Calculated properties

1. Ag$_2$InSbSe$_4$ in I$\bar{4}$m2, +1% (001) biaxial strain: CHGNet 0.3.0 (machine-learned potential) cell volume per atom 23.8 Å3/atom
2. C12Cl8N4S2 in C2/m: r²SCAN+D4 formation energy per atom 0.23 eV per atom
3. Cl$_4$FK$_2$V in P4/mmm: HSE06 highest spin magnetic moment among all atomic sites 1.905 μB
4. Cu$_3$O$_2$ in R$\bar{3}$m: MACE-MPA-0 (machine-learned potential) formation energy per atom -0.53 eV per atom
5. Cu$_2$S$_5$Sr$_2$U in C2/m: HISS highest spin magnetic moment among all atomic sites 1.877 μB
6. AlAsGaN in Pmm2, ordered Pmm2 structure with 22% unlike-atom pairs: SCAN (remark: doubtful: it includes the strain energy of another functional's geometry) formation energy per atom -0.45 eV per atom
7. Ba$_3$O$_9$SrTa$_2$ in P6$_3$/m: HSE06 cell volume per atom 16.6 Å3/atom; vs observed: volume 16.35 Å³/atom (diffraction)
8. ordered Mg$_{0.6}$Hg$_{0.2}$Zn$_{0.2}$S in R3m, +0.5% (11$\bar{2}$0) biaxial strain: HSE06 computed E$_g$ 2.22 eV
9. F$_6$Mg$_2$Sr in C2/m: PBEsol computed minimum vertical band gap 6.997 eV
10. CGa$_2$GeNb$_4$ in P$\bar{3}$m1: SevenNet-l3i5 (machine-learned potential) (remark: doubtful: it relaxed to a cell whose proportions differ from the given one's by over 8%) Hill shear modulus 49.98 GPa, Hill-averaged Young's modulus 135.7 GPa, c$_{11}$ 210.2 GPa, c$_{12}$ 129.4 GPa, c$_{13}$ 136.2 GPa, c$_{33}$ 205.1 GPa
11. AlHfSc in P6$_3$/mmc: PBEsol lowest zone-center optical phonon frequency (negative if imaginary) 59.71 cm^-1
12. HgTe$_3$Zn$_2$ in P1, -2.4% strain applied along the [001] axis: PBEsol cell volume per atom 26.6 Å3/atom